We ran r2SCAN+D3(BJ) on MgH4ZnO4 (space group P2/m) (remark: doubtful: it includes the strain energy of another functional's geometry) and found that its formation enthalpy is -1.6 eV per atom.

We ran DFT-LDA on AlMnY (space group P4/nmm) and found that its calculated band gap is 0.0 eV.

When a (10-10) slab of Zn3Si2GeN6 (space group P31m) (9.4 Å film) is calculated with DFT (PBE), the E_vac − E_CBM is 4.4 eV.

We ran r2SCANh+D4 on Al9Ga3O16N2 (space group P1) (far pair) (remark: doubtful) and found that its calculated largest spacing between adjacent energy levels near the Fermi level is 3.036 eV.

We ran DFT (PBEsol) on a (110) slab of C (carbon) (space group Fd-3m) (5.0 Å film, hydrogen-capped) and found that its film thickness t between the outermost non-hydrogen atom centers is 3.724 Å and its smallest separation between two non-hydrogen atoms is 1.519 Å.

When a free-standing 2D crystal of GaInSe2 (space group Pm) (1 layer) is calculated with r2SCAN+D4, the calculated direct gap E_g,dir is 2.259 eV.

When a free-standing 2D crystal of SnZrS4 (space group P2/m) (4 layers) is calculated with PBE+D3(BJ), the valence band maximum below the vacuum level is 6.5 eV.

When a (110) slab of zincblende zinc(II) sulfide (15.1 Å film) is calculated with HSE06@PBE, the calculated direct gap E_g,dir is 3.547 eV. In experiments on bulk ZnS (F-43m), the band gap is 3.7 eV (295 K, optical transmission).

When In2SeS (space group Cm) is calculated with vdW-DF-cx, the hole conductivity effective mass (directional harmonic mean) is 0.176 mₑ.

We ran HSE06@PBE on a (110) slab of cubic gallium(III) phosphide (3.9 Å film) and found that its calculated band gap is 2.6 eV. As measured, bulk GaP (zincblende, F-43m) has a band gap of 2.3 eV (300 K).

When a (010) slab of β-NaFeO2-type magnesium silicon nitride (9.7 Å film) is calculated with DFT (PBEsol), the E_vac − E_CBM is 2.6 eV.

When a (100) slab of CoIrGeSi (space group P21) (4.6 Å film) is calculated with DFT (PBEsol) (remark: doubtful: it includes the strain energy of another functional's geometry), the surface energy is 1.7 J m⁻².

When AgLiCl2 (space group P4/mmm) is calculated with PET-OMAD-S (machine-learned potential) (remark: without LO-TO splitting), the top zone-centre optical mode is 209 1/cm.

When Fe on the Ga site (FeGa) (site 1 of 4) in Ga4Te3S (space group P3m1) (under -2% of biaxial strain in the (0001) plane, 1 in 16) is calculated with PBE+D3(BJ) (remark: doubtful: the moment doesn't fit the electron count, so bands are partly filled on this k-mesh), the total magnetic moment per cell is 4.316 μB and the largest on-site spin moment is 3.035 μB.

We ran DFT (PBE) on a (110) slab of Ni3Fe4 (space group C2/m) (7.9 Å film) and found that its surface energy is 2.1 J m⁻².

We ran SevenNet-l3i5 (machine-learned potential) on Al2Ga2AsP3 (space group Fmm2) and found that its mean atomic volume is 21 Å^3/atom.